First-principles data

CoTiSr₄O₈ (Cmmm), neutral native O interstitial (Oᵢ), supercell size: 28 atoms; DFT-r2SCAN; largest shift of a host atom 1.053 Å
InAlO3 (R3), Si substituting for Al (site 2 of 2), 1 in 8; BEEF-vdW; substitution energy 2.2 eV
strontium telluride (101̄0) surface (P6₃/mmc), film thickness 8.0 Å; DFT-PBEsol; electron affinity 3.2 eV; vs expt.: SrTe (Fm-3m): electron affinity = 2.4 eV (temperature dependence of conductivity and thermionic emission)
CdPb₅S₆ (C2/m); r2SCAN+rVV10; computed band gap 1.0 eV
GaPtIrMn (I4̄m2); N12; density of states within about 0.4 eV of the Fermi level 0.370 states/eV per atom; largest spin moment on one atom 3.400 μB
PbSnSTe (Pmm2); DFT-PBEsol; highest zone-centre vibration of the computed cell 186.1 cm⁻¹
AuLaO (R3̄m); DFT (LDA) (remark: doubtful: it includes the strain energy of another functional's geometry); formation energy -2.3 eV/atom
Fe₄HfMg (F4̄3m), Hf-site Ti (TiHf), site fraction 1/4; DFT-PBEsol (remark: doubtful); density of states within about 0.4 eV of the Fermi level 0.842 states/eV per atom; spin polarisation near the Fermi level 2.92 %; net spin moment of the cell 22.33 μB; largest spin moment on one atom 1.578 μB
YAgIn5 (P4/mmm), Zn substituting for In (12-fold site), 1 in 20; vdW-DF-cx; density of states within about 0.4 eV of the Fermi level 0.417 states/eV per atom
Ag₆Zn₅Li₃ (Amm2); DFT-r2SCAN; density of states within about 0.4 eV of the Fermi level 0.273 states/eV per atom; energy of mixing from Li4Ag3 and Zn4Ag3 in the I4/mmm structure -48.08 meV/atom
MnWVTi (F4̄3m), Mn-site Cr (Cr_Mn), site fraction 1/8; r2SCAN-L; density of states within about 0.4 eV of the Fermi level 1.167 states/eV per atom
Cu₃YMg₃ (0001) surface (P6₃/m), film thickness 4.4 Å; DFT (LDA); computed band gap 0.0 eV